Comparing methods with experiment: band gap

rammelsbergite (NiAs2) (Pnnm). Calculations give 0.00 eV with LDA+SOC, 0.00 eV with WC, 0.00 eV with GGA-PBEsol, 0.00 eV with HSE and 0.00 eV with r²SCAN. Measurements give 0.05 eV (β, rammelsbergite, marcasite type, ceramic, thermal gap, approximate, from data at 400-500 K, resistivity vs temperature).

C40 NbGe2. Calculations give 0.00 eV with DFT-LDA, 0.00 eV with GGA-PBE, 0.00 eV with r²SCAN, 0.00 eV with PW91 and 0.00 eV with HSE. Measurements give 0 eV (a metal, no gap).

SrB4O7 (Pmn21). Calculations give 7.29 eV with PBE+D3, 7.15 eV with GGA-PBE, 10.84 eV with GW (G0W0 from r2SCAN), 9.96 eV with PBE0 and 9.22 eV with HSE. In the lab it is 10.33 eV (optical gap, orthorhombic Pmn21, optical absorption edge).

Nb3Te4 (P63/m). Calculations give 0.00 eV with r²SCAN, 0.00 eV with GGA-PBE, 0.00 eV with GGA-PBEsol, 0.00 eV with PBEsol+DMFT and 0.00 eV with r2SCAN+rVV10. Measurements give 0 eV (Nb3Te4 type, a metal, no gap).